First-principles data

Within DFT-r2SCAN, NaTa6Ga2C5 [P3m1] is found to have an atomic volume of 14 Å^3/atom. cesium thorium tin phosphide (CsThSnP3) [Cmcm, no. 63] (no spin) was studied in DFT-r2SCAN, where its atomic volume equals 32 Å^3/atom. yttrium oxide (Y3O2) [P6_3/mmc, no. 194] was studied in DFT-r2SCAN, where its atomic volume equals 22 Å^3/atom. Within DFT-r2SCAN, intermetallic ThRh2Au [P4/mmm, no. 123] (no spin) is found to have an atomic volume of 18 Å^3/atom. Within DFT-r2SCAN, iridium oxide (Ir9O) [Cmcm, no. 63] is found to have an atomic volume of 14 Å^3/atom. Within r2SCAN+U+rVV10, NaCuO2 (sodium cuprate(III)) [C2/m, no. 12] is found to have an atomic volume of 11 Å^3/atom. cadmium platinum tungsten selenide (CdPtW3Se12) [P312, no. 149] was studied in HSE06+D3, where its atomic volume equals 35 Å^3/atom. NiCr2O7 (nickel dichromate) [P2_1, no. 4] was studied in r2SCAN+U+rVV10, where its atomic volume equals 14 Å^3/atom. Within DFT-r2SCAN, La2SbN [P4/nmm, no. 129] is found to have an atomic volume of 27 Å^3/atom. BaSbF7 [P-1, no. 2] was studied in DFT-r2SCAN, where its atomic volume equals 15 Å^3/atom. thallium silver zinc sulfide (TlAgZn14S16) [P-4m2, no. 115] was studied in r2SCANh, where its atomic volume equals 20 Å^3/atom. HfGe2N4 [P-3m1, no. 164] was studied in DFT-r2SCAN, where its atomic volume equals 12 Å^3/atom. Cs3La8Ge7Se9 [Cm, no. 8] was studied in DFT-r2SCAN, where its atomic volume equals 33 Å^3/atom. Mo4CrGe3 [I4/mcm] was studied in DFT-r2SCAN, where its atomic volume equals 15 Å^3/atom. As measured, SiO2 (P3221) has a volume of 12.56 Å³/atom (diffraction). SiO2 [R-3m] was studied in DFT-r2SCAN, where its atomic volume equals 15 Å^3/atom. Within DFT-r2SCAN, intermetallic IrCuGa2 [Cmme, no. 67] is found to have an atomic volume of 14 Å^3/atom. Within DFT-HSE06, AgCuZnSiS4 [P21/c] is found to have an atomic volume of 20 Å^3/atom. Experimentally, TaC (Fm-3m) has a volume of 11.04 Å³/atom (diffraction). Within DFT-r2SCAN, TaC (tantalum carbide) [I4/mmm, no. 139] is found to have an atomic volume of 11 Å^3/atom. palladium rhodium telluride (PdRhTe2) [P-3m1, no. 164] was studied in DFT-r2SCAN, where its atomic volume equals 21 Å^3/atom. Within DFT-r2SCAN, intermetallic VBe3 [P6_3/mmc, no. 194] is found to have an atomic volume of 9 Å^3/atom. scandium cobalt carbide (ScCo3C) [Pm-3m, no. 221] was studied in DFT-r2SCAN, where its atomic volume equals 11 Å^3/atom. Within r2SCAN+rVV10, BiOS [I4/mmm] is found to have an atomic volume of 19 Å^3/atom. Within r2SCAN+rVV10, aluminum antimonide (Al14Sb17) [R3m, no. 160] is found to have an atomic volume of 30 Å^3/atom. NaLaO2 (sodium lanthanum oxide) [R-3m, no. 166] was studied in DFT-r2SCAN, where its atomic volume equals 16 Å^3/atom.